Task: estimate the HSE06 result for orthorhombic Y2TiO5 (Pnma, No. 62).
Answer: theoretical smallest valence-to-conduction band separation at the same k-point 5.39 eV, density 4.76 g/cm^3 and formation energy with respect to competing phases -29 meV per atom

Task: estimate the r2SCAN result for the Ti5Sn(010) surface (Cmmm, No. 65).
Answer: γ_surf 1.5 J m⁻²

Task: estimate the PBEsol+DMFT at 600 K, paramagnetic result for Li2CuO2 (Immm, No. 71) (double counting: following, bands: pbesol, kelvin: 600).
Answer: max. long-lived local moment mz (DMFT, PM phase) 0.86 Bohr magnetons and largest instantaneous local magnetic moment along one axis from DMFT 0.95 Bohr magnetons

Task: estimate the r2SCAN+rVV10 result for the LiSnS2(10-14) surface (R-3m, No. 166).
Answer: workfunction 4.5 eV

Task: estimate the r2SCAN+rVV10 result for Ba3Si2As4 (C2/c).
Answer: G-modulus 26 GPa and Young's modulus of elasticity 64 GPa

Task: estimate the r2SCAN result for Ho3Cu4Ge4 (Immm, No. 71).
Answer: volume per atom 17 Å³/atom
When it is measured, the volume is 17.33 Å³/atom (diffraction).

Q: What does HSE06 give for MgSnN2 (Pna21)?
A: The theoretical smallest valence-to-conduction band separation at the same k-point is 2.27 eV.
Experiment gives MgSnN2 (alloy, Fm-3m) a band gap of 2.3 eV.

Task: estimate the revTPSS result for BaTl3 (P63/mmc, No. 194).
Answer: magnetic moment per atom 0.0 μB per atom

Task: estimate the r2SCAN result for Sc6Se5 (C2/m).
Answer: incompressibility 78 GPa

Task: estimate the r2SCAN result for CaPt4Ge2 (P42/mnm).
Answer: density 13.28 g/cm^3, formation energy with respect to competing phases 12 meV per atom, cohesive energy per atom 5.38 eV per atom and total DOS at the Fermi energy 0.43 per eV per atom

Q: What does r2SCAN give for the α-Zn2V2O7(11-1) surface?
A: The γ_surf is 0.6 J m⁻².

Task: estimate the r2SCAN, at 300 K with vibrations result for VP2 (C2/m, No. 12).
Answer: r2SCAN volume at room temperature including vibrational effects 13.75 Å³/atom

Task: estimate the r2SCAN+rVV10 result for LiTcO4 (I-4, No. 82).
Answer: volume per atom 19 Å³/atom

Task: estimate the r2SCAN+rVV10 result for antiperovskite Sr3SnO (Pm-3m).
Answer: E_form -1.7 eV per atom

Q: What does the RPA on a reaction (on r2SCAN's orbitals) give for Na2H(BH4) (Cm, No. 8)?
A: The reaction energy for H2 release in the random phase approximation is 0.61 eV per molecule.

Task: estimate the HSE06 result for Zn4Se3S (R3m, No. 160).
Answer: theoretical smallest valence-to-conduction band separation at the same k-point 2.40 eV, bandgap calculated with spin–orbit coupling (SOC) 2.26 eV, density 4.93 g/cm^3 and formation energy with respect to competing phases 10 meV per atom

Task: estimate the r2SCAN result for Mn6SiB2 (Immm, No. 71).
Answer: density 6.69 g/cm^3, formation energy with respect to competing phases 85 meV per atom, cohesive energy per atom 4.30 eV per atom and total DOS at the Fermi energy 0.44 per eV per atom

Q: What does PBEsol give for Sr2Nb5O9 (P4/mmm)?
A: The incompressibility is 198 GPa.

Q: What does HSE06 give for Ag2ZnSiTe4 (I-4)?
A: The theoretical band gap is 1.5 eV.

Task: estimate the r2SCAN+U+rVV10 result for ScVO3 (Ibca, No. 73).
Answer: incompressibility 199 GPa

Q: What does r2SCAN+rVV10 give for Cu2HgSnTe2Se2 (C2, No. 5)?
A: The density is 6.62 g/cm^3, the formation energy with respect to competing phases is 24 meV per atom and the cohesive energy per atom is 3.07 eV per atom.

Task: estimate the r2SCAN result for the L10 MnIr(101) surface (P4/mmm, No. 123).
Answer: workfunction 4.9 eV

Q: What does r2SCAN give for KMgP (P4/nmm, No. 129)?
A: The incompressibility is 33 GPa.

Q: What does r2SCAN give for Fe3IrSi4 (R3, No. 146)?
A: The volume per atom is 12 Å³/atom.

Q: What does r2SCAN give for La11V4O26 (P-1)?
A: The G-modulus is 41 GPa and the Young's modulus of elasticity is 106 GPa.

Q: What does r2SCAN give for Fe4GaAl3 (Pmmm, No. 47)?
A: The theoretical band gap is 0.0 eV.

Q: What does r2SCAN give for Y3InO6 (Ia-3, No. 206)?
A: The volume per atom is 14 Å³/atom.

Q: What does r2SCAN give for omega-Zr (P6/mmm, No. 191) (spin-unpolarized)?
A: The volume per atom is 23 Å³/atom.
Experiment gives Zr (Im-3m) a volume of 23.72 Å³/atom (diffraction).

Q: What does diffusion Monte Carlo on cohesion (with LDA's fixed nodes, against r2SCAN) give for NaBa4B3N6 (Im-3m)?
A: The diffusion Monte Carlo correction to the cohesive energy is -0.12 eV per atom.

Task: estimate the r2SCAN+rVV10 result for Zn8Te7S (F-43m, No. 216).
Answer: density 5.58 g/cm^3, formation energy with respect to competing phases 30 meV per atom and cohesive energy per atom 2.69 eV per atom

Q: What does r2SCAN give for MnCoGa (P-3m1, No. 164) (spin-unpolarized)?
A: The E_form is 0.2 eV per atom.

Q: What does r2SCAN give for In24Sn5 (I4/m, No. 87)?
A: The volume per atom is 27 Å³/atom.